wurtz-stannite HgCu2SiSe4, Sn_Si, 1 out of 4 by M05-2X → calculated largest spacing between adjacent energy levels near the Fermi level 3.502 eV, calculated HOMO-LUMO gap 3.502 eV
KMgTlSiTe4 (I222), Se substituting for Te, 1 in 16 by B1WC → calculated largest spacing between adjacent energy levels near the Fermi level 2.489 eV, calculated HOMO-LUMO gap 2.489 eV
Mg3CdO4 (Cmmm) by r2SCAN+SOC → calculated largest spacing between adjacent energy levels near the Fermi level 3.090 eV, calculated HOMO-LUMO gap 3.090 eV
Ga2BAs2Sb (Cm, No. 8), substitutional zinc on the boron site, 1 in 5 by r2SCAN → calculated largest spacing between adjacent energy levels near the Fermi level 0.973 eV, calculated HOMO-LUMO gap 0.000 eV
wurtzite GaP (P63mc), Rh substituting for Ga, 1 in 18 by HSE06 → calculated largest spacing between adjacent energy levels near the Fermi level 0.766 eV, calculated HOMO-LUMO gap 0.000 eV [measured: GaP (P63mc): band gap 2.19 eV (nanostructure, film, 10 K, photoluminescence excitation)]
CdI2-type hafnium(IV) selenide, Ru_Hf, Ru doping level: 11.1% by HISS (remark: doubtful) → calculated largest spacing between adjacent energy levels near the Fermi level 0.818 eV [measured: HfSe2 (P-3m1): band gap 1.13 eV (n-type)]
PtSn3S6Se2 (P3m1) by optB86b-vdW → calculated largest spacing between adjacent energy levels near the Fermi level 0.284 eV, calculated HOMO-LUMO gap 0.284 eV
molybdic anhydride (MoO3) (P1), V_Mo (q = 0) (site 1 of 4), 32-atom supercell by HSE06 → calculated largest spacing between adjacent energy levels near the Fermi level 2.238 eV, calculated HOMO-LUMO gap 2.238 eV [measured: undoped MoO3 (Pnma): optical gap 3.05 eV (direct edge, optical spectra)]
Lu4Sr3O9 (R3) by HSE06 → calculated largest spacing between adjacent energy levels near the Fermi level 5.069 eV, calculated HOMO-LUMO gap 5.069 eV
CoB2SnO6 (R-3), Sb substituting for Sn, 1 in 4 by HSE06 (remark: doubtful) → calculated largest spacing between adjacent energy levels near the Fermi level 1.524 eV
tellurium (Te) (P2_12_12_1), Bi_Te (site 2 of 4), 1 out of 32 by r2SCAN+D3(BJ) → calculated largest spacing between adjacent energy levels near the Fermi level 0.607 eV, calculated HOMO-LUMO gap 0.000 eV [measured: undoped Te (P3121): band gap 0.35 eV (300 K)]
Cd2Mg2SeTe3 (C2), As_Te (site 2 of 3), 1 out of 12 by DD-r2SCANH → calculated largest spacing between adjacent energy levels near the Fermi level 1.194 eV, calculated HOMO-LUMO gap 1.095 eV, M_tot per cell 1 μB, largest single-site spin moment (m_max) 0.303 μB